Computed values

Task: estimate the r2SCAN+U result for rhombohedral VO in No. 160.
Answer: average volume per atom 10 Å³/atom
Experimentally, VO (Fm-3m) has a volume of 8.57 Å³/atom (diffraction).

Task: estimate the r2SCAN+rVV10 result for cubic Nd3Cu3As4 in No. 220.
Answer: average volume per atom 20 Å³/atom

Q: What does PBE0 give for cubic KAsF6 in No. 225?
A: The average volume per atom is 21 Å³/atom.
In experiments on KAsF6 (R-3), the volume is 14.17 Å³/atom (291 K, diffraction).

Q: What does DFT (PBE) give for tetragonal V2Pt in No. 129?
A: The average volume per atom is 15 Å³/atom.

Q: What does r2SCAN+rVV10 give for monoclinic NaYSi2O4(OH)4 in No. 5?
A: The average volume per atom is 9 Å³/atom.

Q: What does DFT (r2SCAN) give for hexagonal Nb3Cr3BP2 in No. 189?
A: The average volume per atom is 13 Å³/atom.

Task: estimate the DFT (r2SCAN) result for tetragonal BiTaO4 in No. 141.
Answer: average volume per atom 16 Å³/atom
When BiTaO4 (Pnna) is measured, the volume is 13.72 Å³/atom (diffraction).

Task: estimate the r2SCAN+D4 result for MoO3·H2O in Cm.
Answer: average volume per atom 11 Å³/atom

Task: estimate the DFT (PBE) result for orthorhombic LiMgN.
Answer: average volume per atom 11 Å³/atom

Task: estimate the r2SCAN+U result for Na3CoF6 in P21/c.
Answer: average volume per atom 12 Å³/atom

Task: estimate the r2SCAN+U+rVV10 result for monoclinic Fe2OCl4 in No. 8.
Answer: average volume per atom 22 Å³/atom

Q: What does DFT (r2SCAN) give for tetragonal MgMo2O7 in No. 84?
A: The average volume per atom is 36 Å³/atom.
In experiments on MgMo2O7 (P21/c), the volume is 15.68 Å³/atom (diffraction).

Task: estimate the r2SCAN+U result for Fe2CrF7 in C2/m.
Answer: average volume per atom 12 Å³/atom

Task: estimate the DFT (r2SCAN) result for orthorhombic Zr3N3SBr in No. 63.
Answer: average volume per atom 18 Å³/atom

Q: What does hybrid DFT (HSE06) give for rhombohedral LuY2SbO6 in No. 146?
A: The average volume per atom is 15 Å³/atom.

Task: estimate the DFT (r2SCAN) result for cubic CrV3O6 in No. 206.
Answer: average volume per atom 10 Å³/atom

Task: estimate the DFT (r2SCAN) result for monoclinic KNdRu4As4 in No. 12.
Answer: average volume per atom 19 Å³/atom

Task: estimate the DFT (r2SCAN) result for Mg17Al12 in I-43m.
Answer: average volume per atom 20 Å³/atom

Task: estimate the r2SCAN+U result for NiP2O5F2 in C2.
Answer: average volume per atom 13 Å³/atom

Q: What does DFT (PBE) give for monoclinic ordered Na0.5Li0.5SbO2 in No. 7?
A: The average volume per atom is 19 Å³/atom.

Task: estimate the DFT (r2SCAN) result for tetragonal AlNbO4 in No. 113.
Answer: average volume per atom 10 Å³/atom

Q: What does DFT (r2SCAN) give for rhombohedral TlLuO2 in No. 166?
A: The average volume per atom is 16 Å³/atom.

Task: estimate the r2SCAN+rVV10 result for monoclinic Ba3SnI2 in No. 12.
Answer: average volume per atom 46 Å³/atom

Task: estimate the r2SCAN+U result for FeOCl in Cm.
Answer: average volume per atom 17 Å³/atom
Experimentally, FeOCl (Pmmn) has a volume of 16.47 Å³/atom (diffraction).

Task: estimate the r2SCAN+U result for rhombohedral LiCo2TeO6 in No. 146.
Answer: average volume per atom 10 Å³/atom

Q: What does r2SCAN+U give for orthorhombic K2Cr3F9 in No. 38?
A: The average volume per atom is 14 Å³/atom.

Task: estimate the DFT (r2SCAN) result for triclinic K2S2O7 in No. 1.
Answer: average volume per atom 16 Å³/atom
As measured, K2S2O7 (C2/c) has a volume of 14.95 Å³/atom (diffraction).

Q: What does DFT (r2SCAN) give for trigonal Rh4Be5 in No. 162?
A: The average volume per atom is 10 Å³/atom.

Task: estimate the r2SCAN+rVV10 result for orthorhombic Ba3S2 in No. 70.
Answer: average volume per atom 39 Å³/atom

Task: estimate the r2SCAN+rVV10 result for Li3La3Sb4 in I-43d.
Answer: average volume per atom 25 Å³/atom

Q: What does r2SCAN+rVV10 give for trigonal Cs3TlV2O6F2 in No. 164?
A: The average volume per atom is 21 Å³/atom.

Q: What does r2SCAN+U give for monoclinic Na2Fe2MoO5 in No. 5?
A: The average volume per atom is 11 Å³/atom.